When Ta8Nb2CrMo (space group No. 139) is calculated with SevenNet-0 (machine-learned potential), the formation enthalpy is -0.1 eV atom⁻¹. Experimentally, GdNbO4 (C2/c) has b = 11.09 Å (diffraction, on the paper's own axes). We ran PBEsol on M-gadolinium orthoniobate (+3% biaxial strain in the (001) plane) and found that its lattice constant a is 7.265 Å, its lattice parameter b is 11.36 Å, its c is 5.135 Å, its theoretical density is 6.788 g/cm³, its avg. NN distance rNN is 1.952 Å and its shortest O–neighbor distance in the first coordination shell is 1.860 Å. When B5N3PAs (space group No. 44) is calculated with PBEsol, the formation enthalpy is -0.4 eV atom⁻¹. When AgCu3Zn4 (space group No. 123) (+0.75% uniaxial strain along [001]) is calculated with PET-OMat-S (machine-learned potential), the volume is 14 Å³/atom. When Cr3W6Mo2 (space group No. 12) is calculated with vdW-DF-C09, the density of states within about 0.4 eV of the Fermi energy is 0.722 states/eV per atom. We ran optPBE-vdW on ZrSnTe4 (space group Imm2) and found that its density of states within about 0.2 eV of the Fermi energy is 0.353 states/eV per atom. Measurements on WO3 (P21/c) find a band gap of 2.8 eV (approximate). We ran DD-r2SCANH on tungstia (space group No. 167) and found that its calculated band gap is 2.1 eV. We ran r²SCAN on PbMgZn2Te4 (space group No. 156) and found that its calculated band gap is 1.3 eV. We ran PBEsol on Ni2AuSn (space group Amm2) and found that its volume is 15 Å³/atom. When TaMoC2 (space group No. 187) is calculated with HSEsol, the lowest zone-center optical phonon frequency (negative if imaginary) is 155.2 cm⁻¹. When Mn3Co2Ni7 (space group No. 47) (at 12 GPa) is calculated with PBEsol, the first-shell Mn bond distance (max.) is 2.448 Å and the volume change is -5.093 %. We ran HSE06 on NaScTe2 (space group No. 166) and found that its formation enthalpy is -1.4 eV atom⁻¹. In experiments on unstrained MgTe (P63mc), the volume is 33.00 Å³/atom (diffraction). We ran r²SCAN on magnesium telluride (space group No. 136) (+1% uniaxial strain along [100]) and found that its volume is 35 Å³/atom. We ran PBEsol on BaSrAgBi (space group F-43m) (+2% biaxial strain in the (111) plane) and found that its volume is 34 Å³/atom. We ran PBEsol on VSnPtTe6 (space group Cm) and found that its volume is 27 Å³/atom. We ran r2SCAN+D3(BJ) on Hf3TiS2Se6 (space group No. 12) and found that its formation enthalpy is -1.6 eV atom⁻¹. Experimentally, unstrained CuGaS2 (chalcopyrite, I-42d) has a band gap of 2.4 eV. We ran OFR2 on chalcopyrite copper thiogallate (space group No. 122) (+0.75% uniaxial strain along [100]) and found that its calculated smallest valence-to-conduction band gap at the same k-point is 0.880 eV. When C2H6Se6 (space group P21/c) is calculated with vdW-DF-C09 (remark: doubtful: it includes the strain energy of another functional's geometry), the formation enthalpy is 0.3 eV atom⁻¹. When Fe3CoPt2 (space group P2/m) (-3.6% biaxial strain in the (010) plane, other dimensions held) is calculated with r²SCAN, the density of states within about 0.2 eV of the Fermi energy is 0.389 states/eV per atom, the spin polarisation near the Fermi level is -37.24 % and the max. atomic spin moment ms is 3.007 μ_B. We ran PET-OMat-S (machine-learned potential) on CuAg3Al3 (space group R3m) and found that its single-crystal elastic constant C44 is 27.93 GPa, its isotropic Poisson ratio (VRH) is 0.354, its aggregate compressional wave velocity VP is 4.405 km s⁻¹, its transverse elastic wave velocity in the polycrystal is 2.095 km s⁻¹ and its θD^el is 277.2 K. Experimentally, NaHO (Cmcm) has a cohesive energy of 999.75 kJ/mol, or 3.4539 eV per atom (enthalpy of atomisation at 298.15 K). We ran AFQMC on monoclinic NaHO and found that its energy of cohesion is 3.549 eV atom⁻¹. We ran mTASK on ScSb3Se4Te2 (space group Cm) (-2% uniaxial strain along [010]) and found that its hole effective mass mh* harmonically averaged over directions is 0.629 m_0. We ran v2-sregTM on YPd5Se (space group P4/mmm) (+3% uniaxial strain along [001], other dimensions held) (remark: doubtful: the k-mesh, or the interpolation on it, may be too coarse) and found that its density of states within about 0.2 eV of the Fermi energy is 0.508 states/eV per atom. When MoPd8 (space group No. 139) (-1.5% biaxial strain in the (001) plane) is calculated with MEAM (force field), the strain energy Es is 3.626 meV per atom and the direction-averaged in-plane stress σip (positive for tension) is -2.724 GPa.